Calculated properties

With revPBE+D3, we obtain for KLuW2O8 (space group C2/c) a P-wave velocity of 4.31 km/s, a speed of sound (shear) of 2.16 km/s and a Debye temperature θD of 300 K. When it is measured, the Debye temperature is 303 K (calorimetric, T^3 term of the low-temperature heat capacity).

With AM05, we obtain for zinc-blende AlP an atomic volume of 20.6 Å3/atom.

With r²SCAN, we obtain for PbB4O7 (space group Pmn2_1, #31) a cell length a of 10.858 angstrom, a lattice parameter b of 4.460 angstrom and a lattice parameter c of 4.249 angstrom. As measured, PbB4O7 (Pmn21) has a = 10.86, b = 4.463, c = 4.251 Å (293 K, diffraction, on the paper's own axes).

Calculations on rock-salt CsH (space group Fm-3m, #225) with RPBE yield a cell length a of 6.657 angstrom. When it is measured, a = 6.38 Å (NaCl type (B1)).

Calculations on matlockite-type BiOI with vdW-DF-cx (remark: without LO-TO splitting) yield a highest phonon wavenumber at q = 0 (without LO–TO splitting) of 430 cm^-1.

Calculations on cubic SrF2 (space group Fm-3m, #225) with PBE0 yield a B0 of 70 GPa. In experiments on it, the bulk modulus is 74.5 GPa (fluorite, low-temperature limit).

Calculations on bcc Cr with r²SCAN+D4 yield an atomic volume of 12.8 Å3/atom. As measured, it has a volume of 11.99 Å³/atom (diffraction).

With HSE06+D3, we obtain for chalcopyrite ZnSiAs2 (space group I-42d, #122) (remark: of the electrons alone, at long wavelengths) a refractive index of 3.18 and a birefringence of 0.0191. Experiment gives it a refractive index of 3.19 (chalcopyrite, at 10600 nm).